| crystal | symmetry | case | theory | remark | result | experiment |
|---|---|---|---|---|---|---|
| tetragonal Ba2MgSi2O7 | - | - | r2SCAN | - | formation energy -3.22 eV per atom | - |
| MgAl10O16 | R3m, rhombohedral | - | HSE06 | - | net magnetic moment 0.00 μB per atom | - |
| NaPO3 | P-1 | - | r2SCAN0 | - | formation energy -2.45 eV per atom | NaPO3 (phase not stated): formation enthalpy = -1207 kJ/mol, or -2.502 eV/atom (298.15 K) |
| DyPdIn5 | P4/mmm | - | r2SCAN | - | volume 23.2 Å³ per atom | - |
| Sc10Ge3Te3 | P-62m, hexagonal | face: (0 0 1), rich: Ge | r2SCAN+rVV10 | - | surface energy of the lowest termination of (001) at the Ge-rich limit 0.55 J/m²; work function of the lowest termination of (001) at the Ge-rich limit 3.46 eV | - |
| Rb2HgSnTe4 | I-42m, tetragonal | start: r²SCAN | GW (G₀W₀@r2SCAN) | - | theoretical band gap 1.62 eV | - |
| Al4Zr16CN12 | P63mc, hexagonal | NSP calculation | r2SCAN | - | volume 13.9 Å³ per atom | - |
| Zr40AlSi24 | Pm, monoclinic | NSP calculation | r2SCAN | - | density 5.77 g/cm³; cohesive energy 6.13 eV/atom; states at Fermi level 0.423 per eV per atom | - |
| TaAlB4 | P6/mmm, hexagonal | - | PBEsol | - | surface energy of the lowest termination of the easiest face 1.48 J/m² | - |
| Mg2Sc3CrS8 | R-3m, rhombohedral | - | r2SCAN | - | shear modulus 30 GPa; Young's modulus 79 GPa | - |
| Cs3AuSn4 | Pmmn, orthorhombic | - | r2SCAN | - | formation energy -0.43 eV per atom | - |
| IrGe(011) surface | Pnma, orthorhombic | - | RPBE | - | adsorption energy of H by RPBE -0.36 eV; adsorption energy of OH by RPBE -0.08 eV; adsorption energy of H less that of OH by RPBE -0.28 eV | - |
| In2SnBr6(1-12) surface | P-1, triclinic | - | r2SCAN+rVV10 | - | surface energy 0.19 J/m² | - |
| cubic perovskite BaPbO3(110) surface | - | - | r2SCAN+rVV10 | - | surface energy 1.15 J/m² | - |
| gahnite (ZnAl2O4) | - | (100)-oriented surface | the study of adsorption in HSE06 (starting from r2SCAN's structures) | - | adsorption energy of H by HSE06 -0.41 eV | - |
| Ba7CaW16O48(TeO3)8 | Cm | - | r2SCAN | - | formation energy -2.28 eV per atom | - |
| TaMoC | C2/m, monoclinic | interstitial sulfur atom | r2SCAN | with the framework broken | binding energy of one added S atom -2.60 eV | - |
| CaFeTeO6 | C2, monoclinic | - | r2SCAN+rVV10 | - | largest atomic moment 3.11 μB; magnetisation 0.00 T; lead of parallel spins over the best other order -7 meV per magnetic atom | - |
| calcium ferrite-type NaTi2O4 | - | - | r2SCAN | the magnetic order is undecided | net magnetic moment 0.14 μB per atom | - |
| TaMn2 Laves phase | - | - | PBEsol | - | formation energy -0.22 eV per atom | formation enthalpy = -43.51 kJ/mol (C14 Laves, MgZn2-type, high-temperature direct synthesis calorimetry) |
| hexagonal ZnTiO3 | - | - | r2SCAN+U | - | formation energy -2.67 eV per atom | formation enthalpy = -309.1 kcal/mol (298 K) |
| Sb4S3 | R-3m, rhombohedral | - | r2SCAN+D4 | - | shear modulus 18 GPa; Young's modulus 45 GPa | - |
| MgCd2Se2S(310) surface | Cc, monoclinic | - | r2SCAN | - | surface energy 0.43 J/m² | - |
| orthorhombic Fe3B | Pnma, orthorhombic | - | r2SCAN | - | density 7.47 g/cm³; energy above competing phases 21 meV/atom; cohesive energy 5.20 eV/atom; states at Fermi level 0.42 per eV per atom | Fe3B (phase not stated): density = 7.383 g/cm³ (X-ray) |